compound & space group & system & experiment & method & remark & result \\
\hline
trigonal Hf$_{3}$CN$_{2}$ & P$\bar{3}$m1, No. 164 & +0.8% in-plane biaxial strain, (0001)-oriented (pseudocubic {111}) & - & GGA-PBE & - & DOS within ~0.4 eV of E$_{F}$ 0.269 states/eV per atom \\
ε-Cu$_{3}$Sn & Pmmn, No. 59 & - & formation enthalpy = -32.8 kJ/mol, or -0.085 eV/atom (orthorhombic Cu3Ti type) & GGA-PBEsol & - & formation energy per atom -0.03 eV atom⁻¹ \\
m-hafnium oxide & - & substitutional tantalum on the hafnium site, 12.5% Ta substitution & - & GGA-PBE & doubtful & maximum local spin moment 0.559 μB \\
AlB2-type tantalum diboride & - & (11$\bar{2}$0) surface, film thickness 4.6 Å & - & PET-OMat-S (machine-learned potential) & - & surface energy 2.71 J m-2 \\
monoclinic CuGaI$_{4}$ & C2/m, No. 12 & ultrathin sheet, 1L & - & PBEsol+D3 & doubtful: it includes the strain energy of another functional's geometry & formation energy per atom -0.50 eV atom⁻¹ \\
diniobium carbide & - & (10$\bar{1}$0) slab, thickness ~8 Å, V replacing the outermost Nb atoms & - & GGA-PBEsol & - & workfunction 3.47 eV \\
Ag6ZnSn & Pmm2 & neutral Ag-on-Sn antisite, 32-atom cell, from the pure elements & - & PET-MAD-S 1.6 (machine-learned potential) & - & formation energy E$_{f}$ 0.01 eV \\
rhombohedral thallium antimony telluride & R$\bar{3}$m, No. 166 & (11$\bar{2}$0) surface, film thickness 6.7 Å & - & GGA-PBE & - & theoretical bandgap 0.00 eV \\
Ti7NbC4 & R3m & Cl substituting for C (next to 1 Nb and 5 Ti), 12.5% Cl & - & GGA-PBE & - & DOS within ~0.4 eV of E$_{F}$ 0.753 states/eV per atom \\
orthorhombic SnSiO$_{4}$ & Cmmm, No. 65 & (010) surface, film thickness 9.7 Å & - & PBE0@PBE & - & theoretical bandgap 3.80 eV \\
orthorhombic WNbO$_{4}$ & Cmmm, No. 65 & (010) surface, film thickness 7.0 Å & - & GGA-PBE & - & surface energy 0.97 J m-2 \\
quartz-type germanium dioxide & - & - & volume = 13.54 Å³/atom (298 K, diffraction) & MACE-MPA-0 (machine-learned potential) & - & volume per atom 14.4 Å³/atom \\
monoclinic Sn$_{2}$ZnO$_{3}$ & C2/m, No. 12 & (100) surface, film thickness 4.4 Å & - & DFT-LDA & - & theoretical bandgap 0.81 eV \\
rock-salt ZnO & Fm-3m & (110) surface, 10.7 Å film & ZnO (P63mc): ionisation energy = 7.4 eV & r2SCAN+D3(BJ) & - & E$_{vac}$ − E$_{VBM}$ 5.20 eV \\
trigonal Cd$_{2}$SSe & P3m1, No. 156 & neutral missing sulfur atom (site 1 of 2), 32-atom supercell, elemental reference states & - & GGA-PBEsol & - & formation energy E$_{f}$ 2.91 eV \\
β-silicon nitride & - & (0001) surface, film thickness 7.3 Å & Si3N4 (amorphous): electron affinity = 2 eV & DFT-LDA & - & electron affinity χ 4.33 eV \\
rhombohedral CoCu & R$\bar{3}$m, No. 166 & neutral missing copper atom, cobalt-rich, 32 atoms/cell & - & GGA-PBEsol & - & formation energy E$_{f}$ 1.65 eV \\
monoclinic ScIn$_{2}$GaAl$_{2}$N$_{6}$ & Cm, No. 8 & - & - & r2SCAN meta-GGA & - & theoretical bandgap 2.02 eV \\
Sn3SiO8 & R-3 & neutral O vacancy (next to 3 Sn), 24-atom cell, from the pure elements & - & r2SCAN meta-GGA & doubtful: it includes the strain energy of another functional's geometry & formation energy E$_{f}$ 3.96 eV \\
triclinic silica & P1, No. 1 & substitutional gallium on the silicon site (site 1 of 4), 1 out of 8 & - & GGA-PBEsol & - & lattice constant a 4.937 Å; unit-cell edge length b 7.163 Å; cell parameter along the c axis 7.136 Å; average bond length at the dopant site (4 nearest neighbors) 1.826 Å; relative change in volume per atom 1.976 % \\
tetragonal BaZnPF & P4/nmm, No. 129 & (100) surface, film thickness 4.2 Å & - & vdW-DF2 & - & surface energy 0.69 J m-2 \\
face-centered cubic iridium & - & (001) surface, film thickness 11.6 Å & - & GGA-PBE & - & DOS within ~0.2 eV of E$_{F}$ 1.004 states/eV per atom \\
tetragonal SnSiGe$_{2}$ & P$\bar{4}$m2, No. 115 & - & - & GGA-PBEsol & - & transverse sound velocity v$_{t}$ of the polycrystalline aggregate 2.883 km/s; Debye temperature (elastic) 326.8 K \\
cubic indium nitride & F$\bar{4}$3m, No. 216 & (110) surface, film thickness 14.1 Å & InN (P63mc): electron affinity = 5.8 eV & GGA-PBEsol & - & electron affinity χ 4.94 eV \\